| formula | space group | case | method | result | measured |
|---|---|---|---|---|---|
| monoclinic-phase HfO2 after insertion of 1 carbon and 2 fluorine atoms (structure no. 485142) | - | - | PBEsol | E − E_initial -2.99 eV | - |
| sodium trifluorostannate | R-3 | - | r2SCAN+rVV10 | net magnetic moment μ 0.00 Bohr magnetons per atom | - |
| potassium tetrafluoroborate | I4_1/a | - | DFT (r2SCAN) | volume per atom 13.4 Å³/atom | KBF4 (Pnma): volume 13.97 Å³/atom (diffraction) |
| VCr2B4 | Immm | - | DFT (r2SCAN) | volume per atom 8.2 Å³/atom | - |
| CuPO4 | C2/c | - | r2SCAN+rVV10 | calculated density 3.66 g/cm³; energy relative to competing phases 81 meV atom⁻¹; energy of cohesion 4.80 eV per atom | - |
| Cd2SeS | Pmc21 | - | r2SCAN+rVV10 | calculated density 5.23 g/cm³; energy relative to competing phases 3 meV atom⁻¹; energy of cohesion 2.86 eV per atom | - |
| YPd3H | Pm-3m | - | r2SCAN+rVV10 | net magnetic moment μ 0.00 Bohr magnetons per atom | - |
| Sn knocked out of GaAs at +1.5% strain | - | - | PBEsol Born-Oppenheimer dynamics | atomic displacement threshold energy (Ed) 9.22 eV | - |
| CsYPo2 | R-3m | - | r2SCAN+rVV10 | net magnetic moment μ 0.00 Bohr magnetons per atom | - |
| β-iron selenide | P4/nmm | - | r2SCAN+rVV10 | ΔHf -0.38 eV per atom | formation enthalpy -75.3 kJ/mol (298 K) |
| MgCdSi2Se6 | C222 | - | DFT (r2SCAN) | calculated density 4.14 g/cm³; energy relative to competing phases 56 meV atom⁻¹; energy of cohesion 3.44 eV per atom | - |
| Ta2N3F | C2/m | start: r²SCAN | G₀W₀@r2SCAN | min. Eg^dir (G0W0, r2SCAN start) 3.21 eV; smallest vertical gap minus band gap by single-shot GW on r2SCAN orbitals 0.18 eV | - |
| GaN: the GaN(10−10) surface with 1 Ga and 4 H added, structure 3e9cea | - | - | PBEsol | E − E_initial -2.04 eV | - |
| BaSnAs2O6 | R-3m | - | DFT (r2SCAN) | ΔHf -1.92 eV per atom | - |
| Mg2TiNi2 | P4/mmm | - | DFT (r2SCAN) | maximum on-site magnetic moment 0.67 μ_B; saturation magnetic polarisation Js 0.00 T; magnitude of the spin polarization at the Fermi level 0.0 %; E(lowest non-FM order) − E(FM) -36.5 meV per magnetic atom | - |
| germanium telluride | Pnma | - | r2SCAN+D4 | sliding energy barrier 5.93 meV/Å² | - |
| Y2MoN3 | Immm | - | DFT (r2SCAN) | calculated density 6.44 g/cm³; energy relative to competing phases 149 meV atom⁻¹; energy of cohesion 6.09 eV per atom; density of states at the Fermi level 0.42 per eV per atom | - |
| ilmenite-type magnesium metagermanate | - | - | hybrid DFT (HSE06) | calculated Eg^dir 6.08 eV | MgGeO3 (Pbca): optical gap 5.68 eV (polycrystal, 295 K, diffuse reflectance) |
| ThCr2Si2-type YIr2Si2(001) surface | - | - | PET-MAD (on structures that it relaxed, not DFT) | MLIP activation barrier Ea for N2 dissociation from the gas phase at MLIP-optimized geometries 0.00 eV; activation energy for N2* dissociation (ML potential energies and geometries) 0.31 eV | - |
| Th2IrN3 | Immm | no spin | r2SCAN+rVV10 | calculated density 13.09 g/cm³; energy of cohesion 7.23 eV per atom; density of states at the Fermi level 0.285 per eV per atom | - |
| Na2HfBr6 | R-3 | - | r2SCAN+rVV10 | ΔHf -1.70 eV per atom | - |
| SrLa3ZnGa5 | Amm2 | - | DFT (r2SCAN) | volume per atom 26.2 Å³/atom | - |
| Ca2NdMg4Ge4 | Immm | - | DFT (r2SCAN) | calculated density 4.13 g/cm³; energy relative to competing phases 35 meV atom⁻¹; density of states at the Fermi level 0.23 per eV per atom | - |
| CaAuPb | F-43m | - | DFT (r2SCAN) | ΔHf -0.65 eV per atom | - |